{"formula": "SnPtS₃Se", "sg": "C2/m", "case": "neutral platinum on the tin site (PtSn) (next to 4 S and 2 Se), 48-atom cell", "xc": "HSE06", "calculated largest spacing between adjacent energy levels near the Fermi level [eV]": 1.639, "calculated highest occupied to lowest unoccupied eigenvalue gap [eV]": 1.639}
{"formula": "Mg2ZnO3", "sg": "Cmmm", "xc": "r²SCAN", "calculated largest spacing between adjacent energy levels near the Fermi level [eV]": 2.929, "calculated highest occupied to lowest unoccupied eigenvalue gap [eV]": 2.929}
{"formula": "TiGeO4", "sg": "Pmmm", "case": "N substituting for O (next to 3 Ge), 3.12% N", "xc": "HSE06", "calculated largest spacing between adjacent energy levels near the Fermi level [eV]": 3.138, "calculated highest occupied to lowest unoccupied eigenvalue gap [eV]": 3.138, "total magnetic moment per cell [Bohr magnetons]": 1, "largest local spin magnetic moment μ_spin [Bohr magnetons]": 0.751}
{"formula": "Rb₂NaAlH₆", "sg": "Fm3̄m", "xc": "HISS", "calculated largest spacing between adjacent energy levels near the Fermi level [eV]": 3.921, "calculated highest occupied to lowest unoccupied eigenvalue gap [eV]": 3.921}
{"formula": "Rb₂N₃I", "sg": "P4/mbm", "xc": "TPSSh", "calculated largest spacing between adjacent energy levels near the Fermi level [eV]": 4.896, "calculated highest occupied to lowest unoccupied eigenvalue gap [eV]": 4.896}
{"formula": "MgPb₂SnTe₄", "sg": "P2/m", "case": "neutral magnesium self-interstitial (Mgᵢ), 32-atom cell", "xc": "TM", "calculated largest spacing between adjacent energy levels near the Fermi level [eV]": 0.257, "calculated highest occupied to lowest unoccupied eigenvalue gap [eV]": 0.000}
{"formula": "LiH₂AsOF₆", "sg": "Imma", "case": "manganese on the lithium site (MnLi), 1 in 4", "xc": "HSE06", "calculated largest spacing between adjacent energy levels near the Fermi level [eV]": 1.886, "calculated highest occupied to lowest unoccupied eigenvalue gap [eV]": 1.713, "total magnetic moment per cell [Bohr magnetons]": 4, "largest local spin magnetic moment μ_spin [Bohr magnetons]": 4.380}
{"formula": "YInSe₂", "sg": "R3m", "case": "neutral oxygen interstitial defect (Oᵢ), 28-atom cell", "xc": "GGA-PBEsol", "calculated largest spacing between adjacent energy levels near the Fermi level [eV]": 0.692, "calculated highest occupied to lowest unoccupied eigenvalue gap [eV]": 0.692}
{"formula": "zinc-blende MgTe", "case": "chlorine on the tellurium site (ClTe), 1 in 16", "xc": "HSE06", "calculated largest spacing between adjacent energy levels near the Fermi level [eV]": 2.765, "calculated highest occupied to lowest unoccupied eigenvalue gap [eV]": 0.000, "measured": "undoped MgTe (F-43m): band gap 3.6 eV"}
{"formula": "LiSrCrF₆", "sg": "P312", "xc": "HSE06", "calculated largest spacing between adjacent energy levels near the Fermi level [eV]": 5.940, "calculated highest occupied to lowest unoccupied eigenvalue gap [eV]": 5.940, "largest local spin magnetic moment μ_spin [Bohr magnetons]": 2.863}
{"formula": "K2NiF4-type Ca₂SiO₄", "case": "manganese on the silicon site (MnSi), 1 in 5", "xc": "HSE06", "calculated largest spacing between adjacent energy levels near the Fermi level [eV]": 3.845, "calculated highest occupied to lowest unoccupied eigenvalue gap [eV]": 3.845, "total magnetic moment per cell [Bohr magnetons]": 3, "largest local spin magnetic moment μ_spin [Bohr magnetons]": 2.612}
{"formula": "ZnSnPAs", "sg": "I2₁2₁2₁", "case": "gold on the zinc site (AuZn), 1 in 8", "xc": "r2SCAN+SOC", "calculated largest spacing between adjacent energy levels near the Fermi level [eV]": 0.346, "calculated highest occupied to lowest unoccupied eigenvalue gap [eV]": 0.000}